First-principles data

crystal, symmetry, experiment, method, remark, result
orthorhombic Ba2SmInTe5, "Cmc21, #36", "volume = 35.76 Å³/atom (153 K, diffraction)", r2SCAN meta-GGA, -, volume per atom 37.6 Å³/atom
α-TiPd, -, TiPd (Pm-3m): volume = 16.08 Å³/atom (diffraction), PBE+D3, -, volume per atom 15.1 Å³/atom
orthorhombic Cs2Sb, "Pnma, #62", volume = 46.27 Å³/atom (diffraction), HSE06 hybrid DFT, it relaxed far from the starting structure, volume per atom 50.0 Å³/atom
NaBH4, P42/nmc, -, r2SCANh, -, isotropic modulus of rigidity 12.1 GPa; orientation-averaged Young's modulus 30.8 GPa; isotropic transverse contraction ratio 0.269
MnNi, P4/mmm, -, r2SCAN meta-GGA, -, E_form -0.29 eV per atom
GdFeO3-type YTiO3, -, "ordered moment = 0.753 μB (for Ti, the component along the 7.6 Å axis, at 2 K, by neutron diffraction, on a powder)", RPBE, -, spin moment of titanium 0.65 μ_B
red bronze KMo3O9, C2/m, -, r2SCAN+rVV10, -, energy of cohesion 5.62 eV per atom
cubic CsSnCl3, Pm-3m, "band gap = 2.83 eV (cubic perovskite, powder, 300 K, UV-visible diffuse reflectance)", r2SCAN meta-GGA, -, "calculated smallest direct band-gap energy E_g,dir 1.01 eV"